Calculated properties

| Compound | Symmetry | System | lab value | Theory | Volume per atom [Å³/atom] |
|---|---|---|---|---|---|
| monoclinic CaMg$_{2}$In$_{2}$N$_{4}$ | Cm, #8 | - | - | r2SCAN | 14.4 |
| tetragonal Zn$_{5}$SSe$_{4}$ | I$\bar{4}$, #82 | - | - | Stillinger-Weber (force field) | 22.2 |
| cubic K$_{2}$CaZnF$_{6}$ | Fm$\bar{3}$m, #225 | - | - | BEEF-vdW | 16.3 |
| HP1-SiS$_{2}$ | - | - | SiS2 (I-42d): volume 21.34 Å³/atom (diffraction) | PET-OMat-S+D3(BJ) (machine-learned potential) | 22.3 |
| rhombohedral YGaO$_{3}$ | R32, #155 | - | - | LDA | 11.7 |
| tetragonal Rh$_{2}$ZnSi | P4/mmm, #123 | - | - | LDA | 12.6 |
| Hg4SeTe3 | Amm2 | - | - | Stillinger-Weber (force field) | 32.3 |
| tetragonal NOBrF$_{4}$ | I4cm, #108 | external pressure of 3 GPa | - | vdW-DF-cx | 13.7 |
| trigonal Ga$_{5}$AlP$_{2}$Sb$_{4}$ | P3m1, #156 | - | - | r2SCAN50 | 25.2 |
| hexagonal Zr$_{4}$InC$_{2}$S | P$\bar{6}$m2, #187 | - | - | r2SCAN+D3(BJ)-ATM | 16.8 |
| cubic TaOs$_{2}$In | Fm$\bar{3}$m, #225 | - | - | r2SCAN | 16.2 |
| tetragonal TaRu$_{5}$Al$_{4}$ | P4/mmm, #123 | - | - | TPSS | 13.9 |
| orthorhombic Mg$_{3}$ZnO$_{4}$ | Cmmm, #65 | (001)-plane biaxial strain: +3.6% | - | PBEsol | 10.0 |
| bromellite (BeO) | - | - | volume 6.90 Å³/atom (diffraction) | LDA | 6.7 |
| MgBiSbF8 | Cm | - | - | PET-MAD-S 1.6+D3(BJ) (machine-learned potential) | 13.9 |
| monoclinic Rb$_{4}$HClBr$_{2}$ | P2/m, #10 | under uniaxial strain of -2% in the [001] direction | - | r2SCAN | 36.8 |